Task: estimate the PET-MAD-S 1.6 (machine-learned potential) result for K2PdH6 in No. 225.
Answer: wavenumber of the lowest-lying optical phonon at the Brillouin zone centre (negative if imaginary) 131.1 1/cm

Q: What does r2SCAN+SOC give for Ta5CoRu5Pt in No. 44?
A: The D(E) averaged from about 0.4 eV below to about 0.4 eV above EF is 0.705 states/eV per atom.

Q: What does HSEsol give for Ga5PAs2Sb2 in No. 119?
A: The calculated band gap is 0.74 eV.

Q: What does r2SCAN meta-GGA give for Ba2SrGaO in No. 123?
A: The B0 is 37 GPa.

Task: estimate the DFT-LDA result for Hf4InC2Bi in No. 187.
Answer: enthalpy of formation -0.74 eV/atom

Task: estimate the r2SCAN meta-GGA result for Ni2Cu2Al3 in I4mm.
Answer: enthalpy of formation -0.42 eV/atom

Task: estimate the rev-vdW-DF2 result for SiSe2 in No. 72 (under 4 GPa).
Answer: mean atomic volume 23.3 A^3/atom
Experiment gives SiSe2 (Ibam) at ambient pressure a volume of 28.25 Å³/atom (diffraction).

Task: estimate the DD-r2SCANH result for C26H12S8 in P-1 (at 2 GPa).
Answer: calculated minimum vertical band gap 2.290 eV

Task: estimate the SCAN result for FeGaO3 in No. 194.
Answer: maximum local spin moment 4.177 μ_B
As measured, FeGaO3 (Pc2_1n, Pna21) has an ordered moment of 4.5 μB (for Fe, Fe2 site).

Q: What does PET-OMat-S (machine-learned potential) give for NaRuFeP2 in No. 119?
A: The enthalpy of formation is -0.54 eV/atom.

Task: estimate the DFT (PBEsol) result for ScHfTaO6 in No. 163 (remark: without LO-TO splitting).
Answer: ω_max(Γ) 740 1/cm

Task: estimate the PBEsol+DMFT result for spinel Ni2GeO4.
Answer: calculated band gap 4.11 eV

Task: estimate the r2SCAN meta-GGA result for MoWCoNi2Si4 in No. 5 (under 8 GPa).
Answer: D(E) averaged from about 0.4 eV below to about 0.4 eV above EF 0.436 states/eV per atom

Task: estimate the DFT (PBEsol) result for Hg3S2Se in No. 186 (under 2 GPa).
Answer: reflectance (589 nm) 28.92 %, real part of the complex refractive index at 589 nm 3.131, k at 589 nm 0.744, real part of the complex refractive index at 193 nm 2.015 and k at 193 nm 2.119

Q: What does DFT (PBEsol) give for Mg2CoAs2O8 in No. 2?
A: The total magnetic moment per atom is 0.23 μB per atom.

Task: estimate the DFT-LDA result for RbKNaP in No. 186.
Answer: calculated minimum vertical band gap 0.406 eV

Task: estimate the PBEsol+DMFT result for CaCuOS in No. 129.
Answer: largest long-lived d-shell local moment in the paramagnetic state 0.004 μ_B, largest instantaneous d-electron local moment 0.154 μ_B and mass enhancement factor 1.000

Q: What does r2SCAN meta-GGA give for Al4BP5 in No. 160?
A: The electron effective mass is 0.21 mₑ.

Q: What does r2SCAN meta-GGA give for IrBiSe in P213 (-0.8% uniaxial strain along [111])?
A: The electron effective mass is 0.27 mₑ.

Task: estimate the WC result for Pd3Cu3Au2 in Cmmm (-1% biaxial strain in the (001) plane).
Answer: mean atomic volume 14.1 A^3/atom

Q: What does HSE06 hybrid DFT give for PuF3 in No. 194?
A: The calculated band gap is 3.78 eV.

Q: What does PET-OMat-S (machine-learned potential) give for PdNi2 in No. 12?
A: The G_VRH is 65.88 GPa, the E_VRH is 176.7 GPa, the Poisson's ratio νH in the Hill approximation is 0.341, the speed of sound (longitudinal, polycrystalline) is 5.232 km s⁻¹, the vt (polycrystal) is 2.569 km s⁻¹ and the Debye temperature from elastic wave velocities is 371.0 K.

Task: estimate the HSE06 hybrid DFT result for ScV2B6 in No. 194 (remark: doubtful: it includes the strain energy of another functional's geometry).
Answer: enthalpy of formation -0.85 eV/atom

Q: What does TM give for Nb10Si7 in No. 162?
A: The enthalpy of formation is -0.77 eV/atom.